Simulation summary

With DFT (r2SCAN), we obtain for Pt2CuAg (space group P4/mmm) a lowest optical phonon at the zone centre (negative if imaginary) of 91.20 cm⁻¹.
Calculations on InN (indium mononitride) (at 15 GPa) with LDA (VWN) (remark: doubtful: the gap is so narrow that the bands may be crossed or inverted) yield a calculated smallest direct gap of 0.075 eV. Experiment gives InN (P63mc) at ambient pressure a band gap of 0.7 eV (300 K, direct).
Calculations on GaInN2 (space group #160) with PBEsol on HSE06 bands + SOC yield an electron mobility at 300 K (mean over directions) of 2587 cm²/(V s), an electron mobility at 300 K (in the basal plane) of 2494 cm²/(V s), an electron mobility at 300 K (along c) of 2772 cm²/(V s), a hole mobility at 300 K (mean over directions) of 85.38 cm²/(V s), a hole mobility at 300 K (in the basal plane) of 110.9 cm²/(V s) and a hole mobility at 300 K (along c) of 34.25 cm²/(V s).
With DFT-LDA, we obtain for TiAl (titanium monoaluminide) (space group #187) (1 + 1 superlattice) a net magnetic moment of 0.00 μB per atom.
Calculations on InAlP2 (space group #115) (+2.4% biaxial strain in the (100) plane) with DFT (PBEsol) yield a Poisson's ratio (Hill average) of 0.258, a longitudinal speed of sound in a polycrystal of 5.688 km/s, a transverse speed of sound in a polycrystal of 3.247 km/s and an elastic Debye temperature of 375.1 K.
With DFT (PBEsol), we obtain for Ir2RhPt (space group P4mm) an elastic Debye temperature of 410.1 K.
Calculations on Li3Sb (space group Fm-3m) (-1% uniaxial strain along [111]) with DFT (PBEsol) yield an energy relative to the unstrained cell of 0.637 meV/atom and a uniaxial stress, positive in tension of -1.052 GPa.
Calculations on RbLaO2 (space group #166) (at 5 GPa) with DFT (PBEsol) yield a lowest optical phonon at the zone centre (negative if imaginary) of 75.04 cm⁻¹, a mean lattice thermal conductivity at 300 K of 6.478 W/(m K), a lattice thermal conductivity across the c axis at 300 K of 7.773 W/(m K), a lattice thermal conductivity along the c axis at 300 K of 3.887 W/(m K) and a mean lattice thermal conductivity at 300 K with a single isotope of each element of 6.517 W/(m K).
With PET-OMAD-S (machine-learned potential), we obtain for LaIn3 (space group #221) (+4.5% uniaxial strain along [110], other dimensions held) an energy relative to the unstrained cell of 12.71 meV/atom and a uniaxial stress, positive in tension of 3.225 GPa.
Calculations on rock salt titanium(IV) carbide (+0.8% biaxial strain in the (110) plane) with MEAM (force field) yield a lowest optical phonon at the zone centre (negative if imaginary) of 685.2 cm⁻¹.
Calculations on Pt2Al3 (space group #164) (+1% uniaxial strain along [0001], other dimensions held) with DFT-LDA yield a density of states within about 0.2 eV of the Fermi level of 0.172 states/eV per atom.
With GFN1-xTB (tight binding), we obtain for 3C-carborundum (-3.6% biaxial strain in the (001) plane) a volume of 10.8 Å³ per atom. When unstrained SiC (F-43m) is measured, the volume is 10.35 Å³/atom (diffraction).
With BLYP, we obtain for rock-salt HfC (space group Fm-3m) a volume of 13.0 Å³ per atom.
With MACE-MPA-0 (machine-learned potential), we obtain for TaCo2Al (space group #123) (remark: doubtful: it relaxed to a cell whose proportions differ from the given one's by over 8%) a bulk modulus of 207 GPa.
Calculations on SnSi3 (space group #42) (-0.5% biaxial strain in the (001) plane) with DFT (PBEsol) yield a bulk modulus of 71 GPa.
Calculations on NiRuCu2 (space group #139) (on the lattice of NiAgCu2) with PW91 yield a density of states within about 0.2 eV of the Fermi level of 1.112 states/eV per atom, a mean Fermi velocity of 1.971 10⁵ m/s, a spin polarisation near the Fermi level of -45.73 % and a largest spin moment on one atom of 1.044 μB.